Na3NpO4(OH)2 (Fdd2): theory against experiment

Volume
- measured: 12.71 Å³/atom (100 K, diffraction)
- calculated, DFT-r2SCAN: 12.65 Å³/atom